Computed values

When Pt2MoW (P4/mmm) is calculated with r2SCAN, the average volume per atom is 15.2 Å³ per atom.

We ran PET-OMat-S (machine-learned potential) on Pd2TaHf3 (P4mm) and found that its average volume per atom is 19.1 Å³ per atom.

When Cd2SnSiAs4 (I-42m) (+1.2% uniaxial strain along [100]) is calculated with HSE12s, the average volume per atom is 26.1 Å³ per atom.

Experiment gives Pt3In (Pm-3m) a volume of 15.86 Å³/atom (diffraction). We ran BEEF-vdW on L12 Pt3In (Pm-3m) and found that its average volume per atom is 16.9 Å³ per atom.

When CuCsClBr (Cmcm) is calculated with r2SCAN, the average volume per atom is 30.4 Å³ per atom.

When Pt2Rh3Al5 (P4/mmm) is calculated with MACE-MPA-0 (machine-learned potential), the average volume per atom is 14.0 Å³ per atom.

Measurements on Na2Te (Fm-3m) find a volume of 32.60 Å³/atom (diffraction). We ran SG4 on Na2Te (P4/nmm) and found that its average volume per atom is 29.4 Å³ per atom.

We ran PBEsol+D3 on Zn2BaO3 (Immm) and found that its average volume per atom is 13.0 Å³ per atom.

When Pb3Al (Pm-3m) is calculated with r2SCAN+rVV10, the average volume per atom is 28.2 Å³ per atom.

Experimentally, unstrained Li3NbO4 (C2/m) has a volume of 9.39 Å³/atom (20 K, diffraction). We ran PBEsol on Li3NbO4 (trilithium niobate) (I4/mmm) (+1.5% (110) biaxial strain) and found that its average volume per atom is 9.1 Å³ per atom.

When Ru2MoNb3 (P4/mmm) is calculated with HSE06, the average volume per atom is 15.9 Å³ per atom.

When SrSb2SnO6 (R3) (ε_[0001] = +4.5%, uniaxial) is calculated with PBEsol, the average volume per atom is 17.7 Å³ per atom.

We ran PBEsol on GaAl3O4 (P1) (ε_[001] = +1.2%, uniaxial) and found that its average volume per atom is 14.9 Å³ per atom.

When HfGe (Fm-3m) is calculated with MS2, the average volume per atom is 19.3 Å³ per atom.

We ran MACE-MPA-0 (machine-learned potential) on LuNbO4 (lutetium orthoniobate) (Cmcm) and found that its average volume per atom is 15.9 Å³ per atom.

We ran optB86b-vdW on AlGa2NSb2 (Imm2) and found that its average volume per atom is 21.4 Å³ per atom.